First-principles data

According to GGA-PBEsol, the (100) surface of WTiSi2 in Imm2 (6.2 Å film) has a surface energy of 2.36 J/m2.
According to GGA-PBE, CaCdSn2O6 in R3, rhombohedral has a hole mass (harmonic mean over directions) of 2.423 m_e, a shear modulus (Hill average) of 49.42 GPa, a Young's modulus (Hill average) of 130.8 GPa, a highest zone-centre vibration of the computed cell of 578.9 cm⁻¹, an energy of mixing from CaSnO3 and CdSnO3 in the R-3 structure of -6.200 meV/atom and a Poisson's ratio (Hill average) of 0.323.
At the DFT-LDA level, the Ta2CN(11-20) surface in P3m1, trigonal (9.7 Å film) shows a density of states within about 0.2 eV of the Fermi level of 0.483 states/eV per atom.
According to r²SCAN, the hexagonal cadmium selenide(11-20) surface (8.6 Å film) has an electron affinity of 4.14 eV. As measured, CdSe (wurtzite, P63mc) has an electron affinity of 4.95 eV (300 K).
At the WC level, SnGeSi4O12 in C2, monoclinic (remark: doubtful: it includes the strain energy of another functional's geometry) shows an energy of mixing from SnSi2O6 and GeSi2O6 in the C2/c structure of 7.243 meV/atom.
According to GGA-PBEsol, a Zn_Cr center in chromium trifluoride in R-3c, rhombohedral (12.5% Zn) has a lattice constant a of 4.921 Å, a lattice constant c of 13.24 Å, a mean distance from the doped site to its 6 nearest neighbours of 2.002 Å and a change in volume per atom of 0.698 %.
At the GGA-PBE level, the WC-type niobium mononitride(11-20) surface in P-6m2, hexagonal (8.8 Å film) (remark: doubtful: it includes the strain energy of another functional's geometry) shows a surface energy of 2.88 J/m2.
At the GGA-PBEsol level, a neutral Sb_i center in ordered InP0.8Sb0.2 in I-4, tetragonal (30-atom cell) shows a theoretical gap between filled and empty levels of 0.000 eV.
At the GGA-PBEsol level, a neutral H_i center in ordered Hf0.5Zr0.5GeO4 in I-4, tetragonal (24-atom cell, from the pure elements) (remark: doubtful: it includes the strain energy of another functional's geometry) shows a defect formation energy of 2.06 eV.
At the GGA-PBEsol level, HfTi2N3 in I4/mmm, tetragonal shows a volume of 10.1 Å³/atom.
At the r²SCAN level, Al substituting for Si (site 3 of 4) in SnGe2Si2 in Cm (1 in 12) shows a substitution energy of -0.18 eV.
At the GGA-PBE level, the ordered Hf0.5Zr0.5N(010) surface in C2/m, monoclinic (6.5 Å film) shows a work function of 3.27 eV.
According to r²SCAN, the AgCu(11-20) surface in R-3m, rhombohedral (6.9 Å film) has a work function of 4.17 eV.
At the GGA-PBEsol level, the (11-20) surface of Pb5S3Se2 in R-3m (4.2 Å film) shows a surface energy of 0.27 J/m2.
At the SevenNet-l3i5 (machine-learned potential) level, N substituting for B in ThB2C in R-3m (1 in 12) shows a substitution energy of 1.08 eV.
At the GGA-PBEsol level, the chromium diantimonide(010) surface in Pnnm, orthorhombic (13.5 Å film) shows a net moment of 0.93 μB/atom.
At the MACE-MPA-0 (machine-learned potential) level, the (001) surface of FeGa3 in P42/mnm (6.5 Å film) shows a surface energy of 1.26 J/m2.
According to DFT-LDA, YBiI6 in R3, rhombohedral has a volume of 39.8 Å³/atom.
According to GGA-PBE, the (001) surface of rock-salt YbS in Fm-3m (17.0 Å film) has a theoretical band gap of 0.00 eV. In the lab, bulk YbS (Fm-3m) shows a band gap of 1.3 eV.
According to rSCAN, GeSb2Se4 in R3m, rhombohedral has a theoretical smallest direct gap of 0.390 eV.
According to PBE+D3(BJ), a sheet of WMoTe4 in Cm (1 layer) has an ionization energy of 4.75 eV.
According to GGA-PBE, CoPdNi2 in C2/m has a net moment of 0.87 μB/atom.
According to optB88-vdW, a neutral V_Se center (site 4 of 8) in Ta3MoSe8 in P1, triclinic (24-atom cell, from the pure elements) (remark: doubtful: it includes the strain energy of another functional's geometry) has a defect formation energy of 2.60 eV.
According to PET-OMat-S (machine-learned potential), the (100) surface of HfZr3N4 in Imm2 (7.9 Å film) has a surface energy of 1.95 J/m2.